Calculated properties

At the MACE-MPA-0 (machine-learned potential) level, AlFe4Zr (Pmma, No. 51) (2/2 superlattice) shows an enthalpy of formation of -0.2 eV/atom.
At the PBE level, CNTi2W2 (Imm2, No. 44) shows an atomic volume of 13 A^3/atom.
According to PET-OMat-S (machine-learned potential), AsGaIn2PSb (Pc, No. 7) (2/2 superlattice) has a K0 of 47 GPa.
According to PBE, CoRh (P4/nmm) (4 + 4 superlattice) has an electronic density of states near the Fermi level (within about 0.4 eV) of 1.393 states/eV per atom, a spin polarisation near the Fermi level of -27.86 % and a maximum local spin moment of 1.756 μ_B.
According to PBE+D3(BJ), a two-dimensional crystal of GaInSeTe (parallel bilayer, Se-on-Te stacking) has a lattice parameter a of 4.033 Å, an average nearest-neighbour interatomic distance of 2.638 Å, a z_max − z_min of the atomic positions of 14.36 Å and a centre-to-centre interlayer spacing of 9.109 Å.
At the vdW-DF-cx level, hexagonal Br3CdCs shows a calculated bandgap of 3.1 eV. As measured, it has an optical gap of 4.1 eV (experimental value quoted from earlier work).
At the PBE+D3(BJ) level, Se2V (P-3m1, No. 164) (remark: not the ground state) shows an electronic density of states near the Fermi level (within about 0.4 eV) of 0.637 states/eV per atom, a spin polarisation near the Fermi level of 3.18 % and a maximum local spin moment of 0.445 μ_B.
According to r²SCAN, CoNiAsP (P3m1) (1 + 1 superlattice) has an electronic density of states near the Fermi level (within about 0.4 eV) of 0.565 states/eV per atom.
According to LDA, a sheet of GeSb2Se4 (remark: doubtful) has a workfunction of 5.1 eV.
At the revTPSS level, a two-dimensional crystal of MoSeTe (remark: doubtful) shows an ionization potential (IP) of 4.8 eV.
According to PET-MAD-S 1.6 (machine-learned potential), AlGaNP (Pm) (1 + 1 superlattice) has a K0 of 115 GPa.
According to PBEsol, CsSnBrCl2 (P4/mmm) has an enthalpy of formation of -1.4 eV/atom.
According to PBEsol, AlAs2Ga2InN2 (Pmm2, No. 25) (2/2 superlattice) has an electronic density of states near the Fermi level (within about 0.4 eV) of 0.150 states/eV per atom.
According to HSE03, a two-dimensional crystal of AsSbSe2Te (remark: doubtful) has an ionization potential (IP) of 5.7 eV.
At the LDA level, SnSiO4 (F-43m) shows a K0 of 108 GPa.
According to PBEsol, rock-salt AlAs (Fm-3m) has an electronic density of states near the Fermi level (within about 0.4 eV) of 0.388 states/eV per atom.
According to HSEsol, a sheet of In2S3 (two layers, turned 180°, S over S) has an electron affinity χ of 5.8 eV.
According to PET-OMAD-S (machine-learned potential), InBN2 (P3m1) has an enthalpy of formation of 0.1 eV/atom.
According to r²SCAN, PtRuNi2Si2Ge2 (Pm) (1 + 1 superlattice) has a calculated bandgap of 0.0 eV.
According to PW91, AlRu2Ti (P4/mmm, No. 123) (remark: doubtful: the average over energy may be far from the value at the Fermi level itself, and can even change the other way) has an electronic density of states near the Fermi level (within about 0.4 eV) of 0.561 states/eV per atom.
According to r²SCAN, LaCoNiGe2 (P4/nmm) (1 + 1 superlattice) has an electronic density of states near the Fermi level (within about 0.4 eV) of 0.734 states/eV per atom, a spin polarisation near the Fermi level of -12.15 % and a maximum local spin moment of 1.041 μ_B.
According to r²SCAN, NbWS2Se2 (Pm) (1 + 1 superlattice) (remark: doubtful: it includes the strain energy of another functional's geometry) has an enthalpy of formation of -0.9 eV/atom.
According to MACE-MPA-0 (machine-learned potential), BaO6SnSrTa (P4/mmm, No. 123) (2/2 superlattice) has an enthalpy of formation of -2.7 eV/atom.
According to GW (G₀W₀@PBEsol), C2PbSi (P63mc, No. 186) has a calculated bandgap of 0.7 eV.